- cubic Si2Sr: r2SCAN density 3.415 g/cm^3, average nearest-neighbor distance 2.682 angstrom, lattice parameter a 6.540 angstrom, average bond length from Sr to its 8 closest atoms 3.289 angstrom [experiment: density 3.45 g/cm³ (cubic, about 1.5 wt% Ca impurity, X-ray density), a = 6.534 Å (polycrystal, powder X-ray diffraction)]
- AuO2Sc in No. 166: PBEsol density 8.399 g/cm^3, average nearest-neighbor distance 2.048 angstrom, lattice parameter a 3.216 angstrom, unit-cell parameter c 18.14 angstrom, average distance from the Sc site to its 6 nearest neighbors 2.106 angstrom
- Zn5Ag3Al4 in Cm: PBEsol density 6.793 g/cm^3, average nearest-neighbor distance 2.644 angstrom, lattice parameter a 9.312 angstrom, b-axis lattice constant 9.690 angstrom, unit-cell parameter c 4.787 angstrom, conventional-cell β 120.9 degrees
- Ga4LaSc in No. 191: r2SCAN density 6.299 g/cm^3, average nearest-neighbor distance 2.719 angstrom, lattice parameter a 4.351 angstrom, unit-cell parameter c 7.441 angstrom, average distance from the Ga site to its 3 nearest neighbors 2.512 angstrom
- MgLa4Cu in P4/mmm: r2SCAN density 5.832 g/cm^3, average nearest-neighbor distance 3.300 angstrom, lattice parameter a 3.798 angstrom, unit-cell parameter c 12.70 angstrom, average distance from the Cu site to its 8 nearest neighbors 3.170 angstrom
- Cs2Na2SIBr in I4mm: r2SCAN density 3.261 g/cm^3, average nearest-neighbor distance 3.144 angstrom, lattice parameter a 5.318 angstrom, unit-cell parameter c 19.83 angstrom, average distance from the S site to its 6 nearest neighbors 2.885 angstrom
- PbSiSn8 in No. 82: r2SCAN density 5.769 g/cm^3, average nearest-neighbor distance 2.741 angstrom, lattice parameter a 10.25 angstrom, unit-cell parameter c 6.494 angstrom, average distance from the Pb site to its 4 nearest neighbors 2.895 angstrom
- CoGa5Ta2 in No. 21: r2SCAN density 10.52 g/cm^3, average nearest-neighbor distance 2.639 angstrom, lattice parameter a 5.304 angstrom, b-axis lattice constant 8.602 angstrom, unit-cell parameter c 5.322 angstrom, average bond length from Co to its 12 closest atoms 2.784 angstrom